DFT results

Formula	Symmetry	System	Functional	Remark	Result	experiment
AsGaP2	Cm	sheet, 1 layer	PBE0@PBE	-	calculated E_g (direct) 1.801 eV	-
ordered ZnSe0.5Te0.5	P3m1	(11-20) surface plane, 8.3 Å film	MACE-MPA-0 (machine-learned potential)	-	E_surf 0.17 J/m^2	-
Al4P2AsSb	R3m	(11-20) surface, 10.1 Å film	LDA	doubtful: it includes the strain energy of another functional's geometry	E_surf 0.80 J/m^2	-
AlB3N4	-	sheet	HSE06@PBE	-	ionisation energy 6.41 eV	-
NiPdSi2	Pmn21	neutral Ni vacancy (VNi), 32-atom cell	r2SCAN	-	N(E) within ~0.4 eV of E_F 0.277 states/eV per atom	-
Sc3LaN	Pm-3m	O substituting for N, 25% O	LDA	-	N(E) within ~0.4 eV of E_F 1.072 states/eV per atom	-
Fe2PdPt	Pmmm	(110) surface plane, 8.7 Å film	PBE	-	N(E) within ~0.2 eV of E_F 0.893 states/eV per atom; spin polarisation in the vicinity of the Fermi level -62.34 %; largest single-site spin moment (m_max) 3.025 Bohr magnetons	-
Ba2Bi2O2Se3	C2/m	-	PBEsol	-	electron effective mass 0.33 mₑ	-
rhombohedral Bi2Se3	-	-	HSE03	-	calculated E_g (direct) 0.461 eV	band gap 0.35 eV (rhombohedral alpha)
GaN	-	(10-10) film, about 11 Å thick, with Al for the outermost Ga	PBE	-	conduction band minimum below the vacuum level 3.82 eV	-
As2Ga3P	Imm2	P-site S (SP), 1 in 5	PBEsol	doubtful	substitutional energy 0.48 eV	-
B4FeMg	P6/mmm	Mg-site In (InMg), 1 in 4	LDA	doubtful: it includes the strain energy of another functional's geometry	substitutional energy 2.71 eV	-